Calculations on SbF₄ (space group P1, No. 1) with HSE06+D3(BJ) yield a computed direct gap Eg,dir of 5.936 eV.
Calculations on Ti₃MoCo₂Si₃ (space group Amm2, No. 38) with HSE yield a V/N of 13 Å^3/atom.
With GGA-PBEsol, we obtain for Na2NiS2 (space group Ibam) (remark: not the ground state) a K0 of 40 GPa.
Calculations on NiAs-type aluminum arsenide ((0001) plane strained biaxially by -2%) with DFT-LDA yield a V/N of 17 Å^3/atom. In experiments on unstrained AlAs (F-43m), the volume is 22.67 Å³/atom (diffraction).
With r²SCAN, we obtain for IrCo5Ni4 (space group P3m1) a net spin moment of 1.3 μB/atom.
With r²SCAN, we obtain for FeCoAl (space group P6₃/mmc, No. 194) an electronic density of states near the Fermi level (within about 0.2 eV) of 0.662 states/eV per atom, a spin polarization near the Fermi level of -44.94 % and a maximum site-projected spin moment of 2.772 μB.
With r2SCAN+D3(BJ), we obtain for C6H10N2O4 (space group Ibam) (at 2 GPa) a V/N of 7 Å^3/atom. When C6H10N2O4 (Ibam) at ambient pressure is measured, the volume is 8.17 Å³/atom (293 K, diffraction).
Calculations on N (nitrogen) (space group P2₁, No. 4) (under an applied pressure of 2 GPa) with r2SCAN+D3(BJ) yield a cell parameter along the b axis of 6.103 Å, a D_calc of 1.480 g/cc, a minimum distance from N to its nearest neighbors of 1.106 Å, a distance from N to its farthest first-shell neighbor of 1.106 Å and a volume change of -19.07 %. Experimentally, N2 (face-centred cubic, Pa-3) at ambient pressure has a density of 1.026 g/cm³ (single crystal).
With MACE-MPA-0 (machine-learned potential), we obtain for In₂S₃ (indium(III) sulfide) (space group Cc, No. 9) (uniaxially strained by -3% along [010]) a V/N of 27 Å^3/atom. Measurements on unstrained In2S3 (R-3c) find a volume of 21.83 Å³/atom (diffraction).
With GGA-PBEsol, we obtain for SnHg₂STe₂ (space group P3̄m1, No. 164) a V/N of 26 Å^3/atom.
Calculations on IrAu7 (space group Fm-3m) with GGA-PBEsol yield a formation energy of 0.2 eV/atom.
With PBEsol+SOC, we obtain for PrCO (space group C2/m, No. 12) (using the LaCO cell parameters) an electronic density of states near the Fermi level (within about 0.2 eV) of 2.025 states/eV per atom, a maximum site-projected spin moment of 1.822 μB and a maximum absolute site-resolved orbital moment m_orb of 1.568 μB.
Calculations on Ca₂Cu₃As (space group R3̄m, No. 166) with PET-OMat-S (machine-learned potential) yield a K0 of 60 GPa.
Calculations on gurimite (barium orthovanadate) ((0001) plane strained biaxially by +1%) with GGA-PBEsol yield a computed bandgap of 3.7 eV. In experiments on unstrained Ba3V2O8 (R-3m), the band gap is 3.57 eV (powder, UV-vis diffuse reflectance).
With AM05, we obtain for CdHg₂Zn₂S₅ (space group R3m, No. 160) a computed direct gap Eg,dir of 0.322 eV.
Calculations on Ir₂Co₃PtAl₂ (space group Pmmm, No. 47) ((001) plane strained biaxially by -1%) with r²SCAN yield an electronic density of states near the Fermi level (within about 0.2 eV) of 0.492 states/eV per atom, a spin polarization near the Fermi level of -38.78 %, a maximum site-projected spin moment of 1.972 μB, a strain energy of 2.507 meV atom⁻¹ and a mean in-plane stress (negative in compression) of -2.979 GPa.
Calculations on MnCu3Zn4 (space group P4/mmm) with MS1 yield an electronic density of states near the Fermi level (within about 0.2 eV) of 0.319 states/eV per atom, a spin polarization near the Fermi level of -22.63 % and a maximum site-projected spin moment of 2.951 μB.
Calculations on TaZr₃Co₄ (space group Pmmm, No. 47) with MACE-MPA-0 (machine-learned potential) yield a formation energy of -0.2 eV/atom.
With r²SCAN, we obtain for AlGaV2O8 (space group Cm) (on the lattice of AlGaNb2O8) an average nearest-neighbour interatomic distance of 1.813 Å and an average first-shell bond length around the V site of 1.928 Å.
With mBEEF, we obtain for ScNiBi₂ (space group P4/nmm, No. 129) an electronic density of states near the Fermi level (within about 0.2 eV) of 0.574 states/eV per atom.
Calculations on ZnWO₄ (zinc tungstate) (space group P2/c, No. 13) (under an applied pressure of 20 GPa) with DSH yield a computed bandgap of 5.2 eV.
With N12, we obtain for Al₇N₂P₂As₃ (space group Cm, No. 8) a computed direct gap Eg,dir of 0.930 eV.
With GGA-PBEsol, we obtain for K₆Fe₂O₅ (space group Cm, No. 8) (remark: doubtful) an effective mass of electrons of 4.52 m_e.
With rVV10, we obtain for C₂H₁₂Ga₂N₂ (space group P2₁/c, No. 14) (under an applied pressure of 4 GPa) a V/N of 8 Å^3/atom.
With DFT-LDA, we obtain for C₂₄H₁₅NF₆O₈S₈ (space group P1̄, No. 2) a computed bandgap of 0.3 eV.
Calculations on Sr2Ca2SbBiSe (space group I4mm) with r²SCAN yield a V/N of 35 Å^3/atom.
Calculations on MoRuIrO₆ (space group P3m1, No. 156) with GGA-PBEsol yield a net spin moment of 0.2 μB/atom.
Calculations on Ti₄Ru₃Cu (space group Pmmm, No. 47) with PET-OMAD-S (machine-learned potential) yield a V/N of 14 Å^3/atom.
With PBEsol+DMFT, we obtain for L12 TiCo3 (space group Pm-3m) (-3% biaxial strain in the (110) plane) a max. long-lived d moment (PM state) of 0.314 μB, an instantaneous d-shell moment (maximum over sites) of 1.617 μB and a mass enhancement factor of 1.563.
With r2SCAN+D3(BJ), we obtain for SOI₂ (space group P2₁/m, No. 11) (remark: doubtful) a hole eff. mass (directional harmonic avg.) of 1.428 m_e.
With TM, we obtain for SiO₂ (silica) (space group P6₃22, No. 182) (uniaxially strained by -1% along [11̄00]) a computed direct gap Eg,dir of 5.503 eV. Experiment gives unstrained SiO2 (P42/mnm) an optical gap of 8.75 eV (single crystal, 290 K, optical absorption threshold).
With GGA-PBEsol, we obtain for FePd₇ (space group Fm3̄m, No. 225) a lowest zone-center optical phonon frequency (negative if imaginary) of 72.44 cm^-1.